Computed values

[rev-vdW-DF2] SrMgPF in P4/nmm: elastic constant C33 = 76.08 GPa, elastic constant C44 = 29.96 GPa, Poisson's ratio (Hill average) = 0.247, longitudinal speed of sound in a polycrystal = 5.364 km/s, transverse speed of sound in a polycrystal = 3.110 km/s, elastic Debye temperature = 380.5 K
[HSE06] Zr₃NbCN₃ in P4/mmm: energy of formation = -1.49 eV per atom
[PBEsol] GdVO4 in I41/amd, -1.6% uniaxial strain along [001]: lattice constant a = 7.225 Å, lattice constant c = 6.199 Å, density = 5.587 g/cm³, mean distance to the nearest neighbour = 1.813 Å, shortest distance from Gd to its first shell of neighbours = 2.337 Å, longest distance from Gd to its first shell of neighbours = 2.415 Å [lab value: unstrained GdVO4 (I41/amd): a = 7.213, c = 6.348 Å, density = 5.47 g/cm³ (single crystal)]
[PBEsol+SOC] Co5CuAl4 in P4/mmm, at 2.5 GPa: net moment = 0.07 μB per atom
[rVV10] GeSe₂ (germanium(IV) selenide) in I4̄2d, +1.6% biaxial strain in the (001) plane (remark: doubtful: it relaxed to a cell whose proportions differ from the given one's by over 8%): hole mass (harmonic mean over directions) = 0.349 m_e, energy relative to the unstrained cell = 0.373 meV/atom, mean in-plane stress, positive in tension = 0.174 GPa
[r2SCAN] RbCoO₆Br in P312, on the lattice of RbCoO6I: mean distance to the nearest neighbour = 1.954 Å, mean distance from the Br site to its 6 nearest neighbours = 1.827 Å
[PBEsol] ZnSiO₃ (zinc metasilicate) in Ibam, -2% uniaxial strain along [001] (remark: without LO-TO splitting): top optical phonon = 1133 cm⁻¹
[r2SCAN] AlInB8P6Sb4 in Pm, -2% uniaxial strain along [010] (remark: doubtful: the gap is so narrow that the bands may be crossed or inverted): theoretical band gap = 0.13 eV
[PBEsol] CrWMo₂C₂N₂ in P3̄m1: energy of formation = -0.38 eV per atom
[PBEsol] UCoAl₄ in P6̄2m, +3% uniaxial strain along [0001]: lattice constant a = 8.971 Å, lattice constant c = 4.182 Å, density = 6.921 g/cm³, mean distance to the nearest neighbour = 2.554 Å, shortest distance from Co to its first shell of neighbours = 2.321 Å, longest distance from Co to its first shell of neighbours = 2.718 Å [lab value: unstrained UCoAl4 (P-62m): a = 9.161, c = 4.114 Å (293 K, diffraction)]
[PET-OMat-S (machine-learned potential)] Ta₇Mo in C2/m: bulk modulus = 193 GPa
[PBEsol] In₅N₃As₂ in C2: energy of formation = 0.04 eV per atom